DFT results

We ran MACE-MPA-0 (machine-learned potential) on Ga2PAs (Pmn21) (+2% biaxial strain in the (001) plane) and found that its volume is 23 Å³ per atom.
When Cd4S3Se (#156) is calculated with DFT-PBEsol, the theoretical band gap is 0.7 eV.
We ran SevenNet-0 (machine-learned potential) on Al3GaAs4 (#25) and found that its volume is 24 Å³ per atom.
When CuScO2 (R-3m) is measured, the volume is 12.75 Å³/atom (diffraction). We ran DFT-PBEsol on delafossite CuScO2 (R-3m) and found that its volume is 13 Å³ per atom.
When Sn2NiCu (#164) (at the lattice parameters of AgNiSn2) is calculated with DFT-PBE, the density of states within about 0.2 eV of the Fermi level is 0.449 states/eV per atom and the mean Fermi velocity is 7.788 10⁵ m/s.
We ran DFT (r2SCAN) on Hf3Pt (P63/mmc) (at 10 GPa) and found that its volume is 18 Å³ per atom.
We ran DFT-PBE on rock-salt SnTe ((001) plane strained biaxially by -1%) and found that its energy relative to the unstrained cell is 2.517 meV/atom and its mean in-plane stress, positive in tension is -1.201 GPa.
We ran HSE06@PBE on GeBi3SbS7 (P3m1) (-1% biaxial strain in the (0001) plane) and found that its theoretical band gap is 1.0 eV.
Measurements on PdFe (P4/mmm) find an ordered moment of 3.01 μB (for Fe, extrapolated from room temperature to 0 K, by neutron diffraction). When L10 PdFe is calculated with DFT (LDA), the density of states within about 0.2 eV of the Fermi level is 0.622 states/eV per atom, the mean Fermi velocity is 4.788 10⁵ m/s, the spin polarisation near the Fermi level is -58.02 % and the largest spin moment on one atom is 2.786 μB.
We ran rev-vdW-DF2 on Co2PBr (#187) and found that its net moment is 0.4 μB per atom.
We ran MACE-MPA-0 (machine-learned potential) on NiPt3GeSi3 (#6) ((001) plane strained biaxially by +0.8%) and found that its volume is 15 Å³ per atom.
When SnLi3C2 (#44) (at p = 8 GPa) is calculated with DFT-PBE, the longest distance from Li to its first shell of neighbours is 2.312 Å and the change in volume is -20.61 %.
We ran DFT-PBEsol on Mo2Ti5C3N4 (#8) and found that its density of states within about 0.4 eV of the Fermi level is 0.410 states/eV per atom.
When a nanosheet of Si is calculated with DFT-PBEsol (remark: without LO-TO splitting), the top optical phonon is 592 cm⁻¹.
Experiment gives K2TeBr6 (P21/c) at ambient pressure a volume of 33.61 Å³/atom (diffraction). We ran DFT-PBE on K2TeBr6 (#225) (at p = 2 GPa) and found that its volume is 32 Å³ per atom.
We ran DFT-PBEsol on PbY3C (#221) and found that its volume is 23 Å³ per atom.